DFT results

| Crystal | Space group | Case | measured | Method | Remark | Result |
|---|---|---|---|---|---|---|
| B1 C1 Ta2 | P-3m1, no. 164 | in the unit cell of Ta2CN | - | LDA | - | density of states within about 0.2 eV of the Fermi level 0.752 states/eV per atom |
| NaLiS | P4/nmm | - | a = 4.026, c = 6.495 Å (anti-PbFCl) | HSE06 | - | lattice constant a 4.016 Å; lattice constant c 6.493 Å; density 1.966 g/cm³; mean distance to the nearest neighbour 2.571 Å |
| Au3 Cu1 Sc2 | P4mm, no. 99 | - | - | MACE-MPA-0 (machine-learned potential) | - | highest zone-centre vibration of the computed cell 232.9 cm⁻¹ |
| Co4 Mo1 | I4/m, no. 87 | - | - | PBEsol+DMFT | - | largest lasting moment of a d shell in the paramagnet 0.487 μB; largest instantaneous moment of a d shell 1.777 μB; mass enhancement of the quasiparticles 1.775 |
| Ti3GaC | Cmcm | -2.4% uniaxial strain along [001] | - | LDA | - | density of states within about 0.2 eV of the Fermi level 0.726 states/eV per atom |
| Ag4 Ga1 Ge1 Pt2 | P-6m2, no. 187 | - | - | PBEsol | - | density of states within about 0.2 eV of the Fermi level 0.427 states/eV per atom |
| Br3 Cl1 Fr2 K2 | Pm, no. 6 | - | - | r2SCAN | - | density 3.946 g/cm³; mean distance to the nearest neighbour 3.374 Å; lattice constant a 8.438 Å; lattice constant b 4.869 Å; lattice constant c 8.658 Å; β of the conventional cell 108.9 ° |
| Al2 C2 Ta3 Zr1 | P3m1, no. 156 | - | - | PBEsol | - | lowest optical phonon at the zone centre (negative if imaginary) 65.08 cm⁻¹; resistivity from phonons at 300 K (in the basal plane) 16.30 μΩ cm; resistivity from phonons at 300 K (along c) 62.28 μΩ cm; electron-phonon coupling constant λ 0.299; electrons' mean free path at 300 K 8.228 nm |
| Cd1 Cs1 Li1 Te2 | I-4m2, no. 119 | - | - | PBEsol+D3(BJ) | - | hole mass (harmonic mean over directions) 0.327 m_e |
| Cd3 Mg1 Se1 Te3 | P3m1, no. 156 | - | - | LDA | - | mean electron mass 0.09 electron masses |
| Cd4 Mg1 Se2 Te3 | R3m, no. 160 | - | - | PBEsol | doubtful: the gap is so narrow that the bands may be inverted | hole mass (harmonic mean over directions) 0.159 m_e |
| Ga3 In1 Mg2 O8 | R-3m, no. 166 | - | - | r2SCAN | - | lowest optical phonon at the zone centre (negative if imaginary) 111.3 cm⁻¹; mean lattice thermal conductivity at 300 K 16.75 W/(m K); lattice thermal conductivity across the c axis at 300 K 15.18 W/(m K); lattice thermal conductivity along the c axis at 300 K 19.90 W/(m K); mean lattice thermal conductivity at 300 K with a single isotope of each element 16.86 W/(m K) |
| t-ZrO2 | - | - | highest zone-centre phonon = 648 cm⁻¹ (tetragonal, powder, Raman spectroscopy) | r2SCAN+D3(BJ) | without LO-TO splitting | top optical phonon 656 cm⁻¹ |
| Fe2CoPb | F-43m | - | - | r2SCAN | - | lowest optical phonon at the zone centre (negative if imaginary) 153.4 cm⁻¹ |
| W4AlB | I422 | - | - | LDA | doubtful: it includes the strain energy of another functional's geometry | energy of mixing from W2B and W2Al in the I4/mcm structure 109.0 meV/atom |
| Ba2 La1 O6 Ru1 | R-3, no. 148 | biaxial ε_∥ = -1.5%, (0001) plane | - | HSE06 | not the ground state | lowest optical phonon at the zone centre (negative if imaginary) -48.96 cm⁻¹ |
| Cs1 F4 K1 O2 W1 | Cm, no. 8 | - | - | r2SCAN | - | lowest optical phonon at the zone centre (negative if imaginary) 54.44 cm⁻¹; mean electronic relative permittivity 2.444; long-wavelength refractive index (mean over directions) 1.563 |
| Cs1 Ga1 H1 Sb1 | P3m1, no. 156 | - | - | HSE06 | - | computed band gap 1.25 eV |
| S4 Se2 Sn2 Te1 | C2, no. 5 | - | - | SCAN | doubtful: it includes the strain energy of another functional's geometry | energy of mixing from Sn2TeS6 and Sn2TeSe6 in the P-31m structure 2.826 meV/atom |
| Ge1 Pb9 Sn2 | P3m1, no. 156 | - | - | HSE06 | - | bulk modulus 33 GPa |
| Ba2 Pd1 Rh1 | R3m, no. 160 | uniaxial [1-100] strain of +1.5% | - | r2SCAN | - | lattice constant a 4.535 Å; lattice constant c 26.06 Å; density 5.255 g/cm³; mean distance to the nearest neighbour 2.933 Å; shortest distance from Ba to its first shell of neighbours 3.270 Å; longest distance from Ba to its first shell of neighbours 3.337 Å |
| Ca1 O4 Te1 | P2/c, no. 13 | - | - | evGW0@PBEsol | - | computed band gap 4.70 eV |
| FrCsPb2F6 | Fm-3m | -1.6% biaxial strain in the (111) plane | - | HSE06 | - | computed smallest direct gap 3.814 eV; energy relative to the unstrained cell 1.895 meV/atom; mean in-plane stress, positive in tension -0.814 GPa |
| TiHfSb | I4/mmm | - | - | HSE06 | - | volume 20.6 Å³ per atom |